DFT results

compound & symmetry & case & experimental value & method & remark & result \\
\hline
marcasite-type RuSb2 & Pnnm & - & band gap = 0.33 eV (electrical transport) & SCAN & doubtful: so small a gap may close between the k-points & calculated band gap 0.1 eV \\
trigonal AlGaBAs3 & P3m1 & - & - & DFT (LDA) & without LO-TO splitting & highest zone-center phonon 637 cm-1 \\
Al3NPAs & P3m1 & - & - & DFT (LDA) & - & formation energy -0.6 eV/atom \\
Ba2ZrTiO6 & I4/mmm & on the lattice of Ba2ZrPbO6 & - & rev-vdW-DF2 & - & calculated smallest direct gap 2.013 eV \\
orthorhombic Al3AsSb2 & Imm2 & - & - & PET-MAD-S 1.6 (machine-learned potential) & - & elastic Debye temperature 307.1 K \\
Y2ScInN4 & Pmmm & - & - & DFT-PBE & - & volume 14 Å³/atom \\
tetragonal MoTiSr2O6 & I4/m & - & - & DFT-PBE & doubtful & largest spin moment on one atom 0.247 μB \\
monoclinic Al3GaIn2N6 & Cm & (001) plane strained biaxially by -1.5% & - & PET-OMat-S (machine-learned potential) & - & energy relative to the unstrained cell 5.310 meV/atom; mean in-plane stress, positive in tension -4.663 GPa \\
trigonal WNbSe2Te2 & P3m1 & - & - & optB88-vdW & without LO-TO splitting & highest zone-center phonon 277 cm-1 \\
Ni3Fe & I4/mmm & +1.2% biaxial strain in the (001) plane & unstrained Fe0.25Ni0.75 (Pm-3m): saturation moment per atom = 1.22 μB (single crystal, 300 K, atomically ordered, volume magnetization) & DFT-PBEsol & - & magnetic moment 1.1 μB/atom \\
YInN2 & P4/mmm & - & - & DFT-PBE & - & elastic constant C44 104.2 GPa \\
monoclinic ordered Mg0.75Zn0.25S & C2/m & (010) plane strained biaxially by +2.4% & - & LAK & - & electron effective mass 0.37 m_e \\